We ran SevenNet-l3i5 (machine-learned potential) on NaRhO2 (R-3m, #166) and found that its volume is 11.3 Å³ per atom. Measurements on it find a volume of 10.75 Å³/atom (diffraction).

We ran DFT (PBE) on P substituting for O (PO) in InCu3O2 (R-3m, #166) (1 in 8) (remark: doubtful) and found that its substitution energy is 1.89 eV.

We ran WC on the (111) surface plane of vacancy-ordered double perovskite Rb2SnBr6 (18.4 Å film) and found that its electron affinity is 4.87 eV.

When the (110) surface plane of ordered Rb0.5K0.5Cl (P4/mmm, #123) (16.4 Å film) is calculated with HSE06@PBE, the ionization energy is 7.09 eV.

We ran DFT (PBEsol) on a neutral O vacancy (VO) (site 1 of 4) in HfNbTi2O8 (Cmm2, #35) (24-atom cell) and found that its mean outward shift of the defect site's first shell of neighbours is -0.056 Å and its largest shift of a host atom is 0.217 Å.

We ran PET-OMAD-S (machine-learned potential) on HfSiC2 (R3m, #160) (remark: without LO-TO splitting) and found that its highest zone-center phonon is 771 cm⁻¹.

When CaGeSi (R3m, #160) is calculated with MACE-MPA-0 (machine-learned potential), the formation energy is -0.44 eV per atom.

We ran DFT (PBE) on B11 TiCu and found that its density of states within about 0.2 eV of the Fermi level is 0.625 states/eV per atom and its mean Fermi velocity is 3.770 10⁵ m/s.

When the (110) surface plane of rock-salt ZrN (9.8 Å film) is calculated with DFT (PBEsol), the density of states within about 0.2 eV of the Fermi level is 0.363 states/eV per atom.

When LiMnPO4 (I-4, #82) is calculated with AM05+U, the largest spin moment on one atom is 4.623 μB. In experiments on LiMnPO4 (olivine, Pnma), the ordered moment is 5.2 μB (for Mn, neutron diffraction).

When the (100) surface of In5P3As2 (I-4m2) (4.3 Å film) is calculated with WC, the calculated smallest direct gap is 1.638 eV. In the lab, In5P3As2 (alloy, F-43m) shows a band gap of 0.93 eV (film, 4 K, photoluminescence).

When the (100) surface of GaScO3 (C2/m) (12.7 Å film) is calculated with hybrid DFT (HSE06), the calculated band gap is 5.14 eV.

When ordered Ba0.5Sr0.5Hf3O6 (R3m, #160) is calculated with DFT (PBE), the formation energy is -2.75 eV per atom.

When the (11-20) surface plane of PtAgCu3 (R3m, #160) (5.5 Å film) is calculated with DFT (PBE), the calculated band gap is 0.00 eV.

We ran PET-MAD-S 1.6 (machine-learned potential) on ordered Ba0.5Sr0.5Si2 (C2221, #20) and found that its volume is 24.3 Å³ per atom.

We ran SevenNet-0 (machine-learned potential) on the (110) surface of zinc-blende SiGe (F-43m) (9.9 Å film, hydrogen-capped) and found that its surface energy relative to the bulk and H2 molecules is 0.138 J/m².

We ran optB88-vdW on SnPbSi3CGe4 (Cm) and found that its volume is 22.8 Å³ per atom.

We ran DFT (PBEsol) on the (11-20) surface plane of CaHgF2I2 (R-3m, #166) (5.9 Å film) and found that its calculated smallest direct gap is 2.324 eV.

We ran HSE03 on ordered Al0.125In0.25Ga0.625As (Cm, #8) and found that its calculated band gap is 0.96 eV.

We ran HSE06@PBE on the (010) surface plane of Ta2O5 (Pmmn, #59) (19.7 Å film) and found that its calculated smallest direct gap is 3.958 eV. In experiments on bulk Ta2O5 (Amm2), the band gap is 4.0 eV (powder, diffuse reflectance).

We ran PBE0@PBE on the (010) surface plane of ordered In0.25Ga0.5Al0.25P (Cm, #8) (9.9 Å film) and found that its ionization energy is 6.18 eV.

When ordered BaHf0.5Zr0.5O3 (P4/mmm, #123) is calculated with PW91, the shear modulus (Hill average) is 98.41 GPa, the Young's modulus (Hill average) is 243.4 GPa, the elastic constant C11 is 277.1 GPa, the elastic constant C12 is 99.77 GPa, the elastic constant C13 is 80.29 GPa and the elastic constant C33 is 310.3 GPa.

When ordered AlP0.25Sb0.5As0.25 (Pmm2, #25) is calculated with DFT (PBEsol) (remark: doubtful), the mean electronic relative permittivity is 10.88 and the long-wavelength refractive index (mean over directions) is 3.299.

When a neutral Se antisite on the S site (SeS) (site 2 of 2) in Zn3S2Se (P21, #4) (24-atom cell, from the pure elements) is calculated with DFT (PBEsol), the formation energy is 0.33 eV.